BaAg2Si2 (#139), (110)-plane biaxial strain: +2%, cell clamped out of plane by r2SCAN => mean distance to the nearest neighbour 2.739 Å, shortest distance from Si to its first shell of neighbours 2.391 Å, longest distance from Si to its first shell of neighbours 2.733 Å
SnV3CGe3 (#156), using the SnSi3CGe3 cell parameters by SCAN => net magnetic moment 0.4 μB/atom
RbAsF4 (#5) by r2SCAN => mean electronic relative permittivity 2.122, long-wavelength refractive index (mean over directions) 1.457
InAlP2 (P3m1) by PBEsol => lowest optical phonon at the zone centre (negative if imaginary) 71.94 cm⁻¹, mean lattice thermal conductivity at 300 K 36.91 W/(m K), lattice thermal conductivity across the c axis at 300 K 41.64 W/(m K), lattice thermal conductivity along the c axis at 300 K 27.45 W/(m K), mean lattice thermal conductivity at 300 K with a single isotope of each element 37.03 W/(m K)
Cd2Al2Se5 (#164), using the Mg2Al2Se5 cell parameters by HSE06+D3 => computed band gap 1.4 eV
NiCoSe2 (R-3m) by MS-PBEl => net magnetic moment 0.2 μB/atom
MgZrIrNi (F-43m) by PBEsol => formation energy -0.5 eV/atom
CdGa2O4 spinel by r2SCAN => volume 11 Å³/atom
Mn3FeRh2 (P4/mmm) by PBEsol => net magnetic moment 1.8 μB/atom
B19 MoRh, under uniaxial strain of -1.2% in the [010] direction by WC => density of states within about 0.2 eV of the Fermi level 0.770 states/eV per atom, mean Fermi velocity 5.228 10⁵ m/s, energy relative to the unstrained cell 3.264 meV/atom, uniaxial stress, positive in tension -5.911 GPa
Pd5SnP (#123) by SevenNet-0 (machine-learned potential) => volume 16 Å³/atom
SrMgAuSi2 (#119) by HISS+SOC => computed band gap 0.0 eV
K2ZrRuO6 (#225) by r2SCAN (remark: doubtful: a missing or small moment may come from starting with too little spin, or none) => density of states within about 0.2 eV of the Fermi level 0.508 states/eV per atom
ordered BeSe0.4Te0.6 (#119) by PBEsol => volume 20 Å³/atom
Hf2TiS5Se (Cm) by rVV10 => lowest optical phonon at the zone centre (negative if imaginary) -70.53 cm⁻¹
HgIn4As4Se (#160) by HSE06 => volume 29 Å³/atom
Zr3NiO (Cmcm), -0.75% biaxial strain in the (010) plane by optB88-vdW => computed band gap 0.0 eV
CsInH4 (#216) by PBEsol => elastic constant C44 3.48 GPa, Poisson's ratio (Hill average) 0.237, longitudinal speed of sound in a polycrystal 2.164 km/s, transverse speed of sound in a polycrystal 1.271 km/s, elastic Debye temperature 151.6 K
Nb6C3N (R3) by optB88-vdW => density of states within about 0.2 eV of the Fermi level 0.545 states/eV per atom
KBeAs (#187) by PBEsol (remark: doubtful) => static dielectric constant 10
SrCr2C2 (#139), biaxially strained by -0.5% in the (001) plane by r2SCAN => strain normal to the (001) plane 0.380 %
chalcopyrite-ordered In0.5Ga0.5As by r2SCAN+D3(BJ) => formation energy -0.4 eV/atom
AgZnAsO4 (#82), (001)-plane biaxial strain: +1.5%, cell clamped out of plane by PBEsol => lowest optical phonon at the zone centre (negative if imaginary) 42.55 cm⁻¹, mean electronic relative permittivity 3.900, long-wavelength refractive index (mean over directions) 1.975, birefringence (extraordinary less ordinary index) -0.099
body-centered cubic Nb, (001)-plane biaxial strain: +2%, cell clamped out of plane by SG4 => density of states within about 0.2 eV of the Fermi level 1.571 states/eV per atom, mean Fermi velocity 5.402 10⁵ m/s, Drude plasma energy (mean over directions) 9.010 eV, Drude plasma energy (in the basal plane) 8.946 eV, Drude plasma energy (along c) 9.137 eV, resistivity times mean free path, ρλ (mean over directions) 3.981 10⁻¹⁶ Ω m²; vs experimental value: unstrained Nb (Im-3m): plasma energy = 7.21 eV (from infrared Drude fit, optical), plasma energy = 7.91 eV (from infrared Drude fit, optical), product of resistivity and mean free path = 3.7 10⁻¹⁶ Ω m² (the empirical constant of Goodman and Kuhn)